[HSE06] BiSBr in Pnma, no. 62: theoretical least direct gap = 2.37 eV; vs observed: BiSBr (Pnma): smallest direct gap = 2.03 eV (film, photothermal deflection spectroscopy)